Computed values

With HISS, we obtain for cubic CuMn5S8 (#216) a highest spin moment of any atom of 4.098 Bohr magnetons. Calculations on the (001) surface of ThCrS3 (Pnma) (5.8 Å film) with r²SCAN (remark: not the ground state) yield a highest spin moment of any atom of 3.420 Bohr magnetons. Calculations on monoclinic ZrVSi2O7 (#5) with SCAN+rVV10 yield a highest spin moment of any atom of 2.622 Bohr magnetons. Calculations on tetragonal MnRh2S4 (#141) with AM05+U yield a highest spin moment of any atom of 4.415 Bohr magnetons. Calculations on an ultrathin sheet of MnNiS4 with HISS yield a highest spin moment of any atom of 3.471 Bohr magnetons. With r²SCAN, we obtain for triclinic copper(II) metavanadate (#2) a highest spin moment of any atom of 0.662 Bohr magnetons. In the lab, CuV2O6 (P-1) shows an ordered moment of 0.7 μB (triclinic, for Cu, 0 K, powder neutron diffraction with NMR extrapolation). With PBEsol, we obtain for a Rb dopant on a Ra site (Rb_Ra) in cubic Ra2ZrSnO6 (#225) (substitution level 1/8) a highest spin moment of any atom of 0.044 Bohr magnetons. With PBEsol+U, we obtain for cubic strontium nickel molybdate (#225) a highest spin moment of any atom of 1.774 Bohr magnetons. As measured, Sr2NiMoO6 (I4/m) has an ordered moment of 1.88 μB (for Ni, at 20 K, by neutron diffraction, on a powder). Calculations on NaLiCuF6 (P312) with HSE03 yield a highest spin moment of any atom of 0.838 Bohr magnetons. Calculations on monoclinic H4MnO2Br2 (#12) with optB88-vdW (remark: not the ground state) yield a highest spin moment of any atom of 4.493 Bohr magnetons. With r²SCAN, we obtain for the (001) surface of Ca2FeN2 (C2/m) (11.2 Å film) (remark: not the ground state) a highest spin moment of any atom of 2.110 Bohr magnetons. With HSE06, we obtain for a (001) thin film of manganese(IV) oxide (~10 Å thick, outermost O replaced by S) a highest spin moment of any atom of 3.041 Bohr magnetons.